First-principles data

Task: estimate the r2SCAN result for substitutional As on the Te site (site 1 of 3) in CuHg$_{2}$AlTe$_{4}$ (Pmn2$_{1}$) (doped with 6.25% arsenic).
Answer: theoretical largest spacing between adjacent energy levels near the Fermi level 0.511 eV and theoretical E$_{gap}$ (HOMO-LUMO) 0.000 eV

Task: estimate the GW (G0W0@r2SCAN) result for Sn substituting for Ge (site 2 of 2) in Ge2Si5 (I-4m2) (25% Sn).
Answer: theoretical largest spacing between adjacent energy levels near the Fermi level 0.695 eV and theoretical E$_{gap}$ (HOMO-LUMO) 0.695 eV

Q: What does PBEsol give for substitutional Te on the At site in K$_{2}$LaO$_{6}$At (Fm$\bar{3}$m) (1 out of 4) (remark: doubtful: the cell isn't fully relaxed)?
A: The theoretical largest spacing between adjacent energy levels near the Fermi level is 1.486 eV and the theoretical E$_{gap}$ (HOMO-LUMO) is 0.000 eV.

Task: estimate the PBEsol+D3(BJ) result for neutral Li on the K site in KLiMgO$_{2}$ (C2/m) (30-atom simulation cell).
Answer: theoretical largest spacing between adjacent energy levels near the Fermi level 3.221 eV and theoretical E$_{gap}$ (HOMO-LUMO) 3.221 eV

Q: What does HSE06 give for Sn2Ge3Se2Te3 (R3m)?
A: The theoretical largest spacing between adjacent energy levels near the Fermi level is 0.413 eV and the theoretical E$_{gap}$ (HOMO-LUMO) is 0.413 eV.

Q: What does HSE06 give for substitutional Mo on the P site in enargite-type copper selenophosphate (1 out of 4)?
A: The theoretical largest spacing between adjacent energy levels near the Fermi level is 0.659 eV, the theoretical E$_{gap}$ (HOMO-LUMO) is 0.659 eV, the total spin magnetic moment of the cell is 1 μ_B and the maximum local spin moment is 0.810 μ_B.
In the lab, undoped Cu3PSe4 (Pmn21) shows a band gap of 1.35 eV (optical band gap).

Task: estimate the HSE06 result for Al$_{2}$B$_{4}$N$_{5}$As (Cm).
Answer: theoretical largest spacing between adjacent energy levels near the Fermi level 0.617 eV and theoretical E$_{gap}$ (HOMO-LUMO) 0.617 eV

Q: What does LDA give for Ag2CdGeS4 (I-42m)?
A: The theoretical largest spacing between adjacent energy levels near the Fermi level is 0.232 eV and the theoretical E$_{gap}$ (HOMO-LUMO) is 0.232 eV.
In the lab, Ag2CdGeS4 (Pna21) shows a band gap of 2.32 eV (UV/vis/NIR diffuse reflectance).

Task: estimate the r2SCAN-L result for a neutral O vacancy in RaCoO$_{6}$At (P312) (27-atom simulation cell).
Answer: theoretical largest spacing between adjacent energy levels near the Fermi level 0.658 eV and theoretical E$_{gap}$ (HOMO-LUMO) 0.536 eV

Q: What does r2SCAN give for Ge substituting for Bi in Bi2S3O12 (C2/c) (1 in 4)?
A: The theoretical largest spacing between adjacent energy levels near the Fermi level is 2.698 eV and the theoretical E$_{gap}$ (HOMO-LUMO) is 1.289 eV.

Q: What does HISS give for MgHf$_{2}$O$_{5}$ (Cmc2$_{1}$)?
A: The theoretical largest spacing between adjacent energy levels near the Fermi level is 7.251 eV and the theoretical E$_{gap}$ (HOMO-LUMO) is 7.251 eV.

Task: estimate the B3PW91 result for substitutional Zn on the Hg site (2-fold site) in Hg$_{3}$PI$_{3}$ (Pm) (1 out of 12).
Answer: theoretical largest spacing between adjacent energy levels near the Fermi level 2.030 eV and theoretical E$_{gap}$ (HOMO-LUMO) 2.030 eV

Task: estimate the DD-r2SCANH result for substitutional Ga on the Al site in H$_{6}$AlO$_{4}$I (C2/c) (1 out of 4).
Answer: theoretical largest spacing between adjacent energy levels near the Fermi level 7.189 eV and theoretical E$_{gap}$ (HOMO-LUMO) 7.189 eV

Task: estimate the HSE06 result for Ti$_{4}$Pt$_{4}$Ge$_{3}$Si (R3m).
Answer: theoretical largest spacing between adjacent energy levels near the Fermi level 1.642 eV and theoretical E$_{gap}$ (HOMO-LUMO) 1.642 eV

Task: estimate the LDA result for substitutional Ag on the Cu site in wurtz-stannite MgCu$_{2}$SiS$_{4}$ (1 out of 8).
Answer: theoretical largest spacing between adjacent energy levels near the Fermi level 1.452 eV and theoretical E$_{gap}$ (HOMO-LUMO) 1.452 eV
In experiments on undoped MgCu2SiS4 (Pmn21), the optical gap is 3.2 eV (at an unstated temperature, by diffuse reflectance).

Task: estimate the HSEsol result for Hf$_{2}$Sn$_{3}$S$_{4}$Se$_{6}$ (P3m1).
Answer: theoretical largest spacing between adjacent energy levels near the Fermi level 1.029 eV and theoretical E$_{gap}$ (HOMO-LUMO) 1.029 eV

Q: What does r2SCAN give for a neutral Cu interstitial defect in ScMnF$_{5}$ (C2/c) (28-atom simulation cell)?
A: The theoretical largest spacing between adjacent energy levels near the Fermi level is 1.354 eV and the theoretical E$_{gap}$ (HOMO-LUMO) is 1.354 eV.

Q: What does DSH give for SrLa$_{2}$S$_{2}$F$_{4}$ (I4/mmm)?
A: The theoretical largest spacing between adjacent energy levels near the Fermi level is 3.607 eV and the theoretical E$_{gap}$ (HOMO-LUMO) is 3.607 eV.

Q: What does HSE06 give for Pb substituting for Mg in akimotoite (MgSiO3) (R-3) (1 in 8)?
A: The theoretical largest spacing between adjacent energy levels near the Fermi level is 5.443 eV and the theoretical E$_{gap}$ (HOMO-LUMO) is 5.443 eV.
When undoped MgSiO3 (enstatite, Pbca) is measured, the band gap is 8.8 eV (300 K, normal-incidence specular reflectance).

Q: What does r2SCAN0 give for YAgSeTe (Cmm2)?
A: The theoretical largest spacing between adjacent energy levels near the Fermi level is 2.349 eV and the theoretical E$_{gap}$ (HOMO-LUMO) is 2.349 eV.

Task: estimate the r2SCAN result for substitutional Cl on the Si site in SiN$_{2}$ (Pa$\bar{3}$) (1 out of 16).
Answer: theoretical largest spacing between adjacent energy levels near the Fermi level 2.654 eV and theoretical E$_{gap}$ (HOMO-LUMO) 0.262 eV

Task: estimate the WC result for substitutional Ga on the Cd site in wurtzite-stannite copper cadmium germanium sulfide (1 out of 4).
Answer: theoretical largest spacing between adjacent energy levels near the Fermi level 0.309 eV and theoretical E$_{gap}$ (HOMO-LUMO) 0.000 eV
In experiments on undoped Cu2CdGeS4 (orthorhombic wurtzite-like, Pmn21), the band gap is 2.05 eV (quoted from earlier experiment).

Q: What does LDA (VWN) give for LuCd$_{17}$S$_{18}$ (R3m)?
A: The theoretical largest spacing between adjacent energy levels near the Fermi level is 0.998 eV and the theoretical E$_{gap}$ (HOMO-LUMO) is 0.000 eV.

Q: What does DD-RSH-CAM give for substitutional Pt on the Zn site in orthorhombic zinc silicon nitride (Pna2$_{1}$) (1 out of 8)?
A: The theoretical largest spacing between adjacent energy levels near the Fermi level is 2.927 eV, the theoretical E$_{gap}$ (HOMO-LUMO) is 2.927 eV, the total spin magnetic moment of the cell is 2 μ_B and the maximum local spin moment is 1.102 μ_B.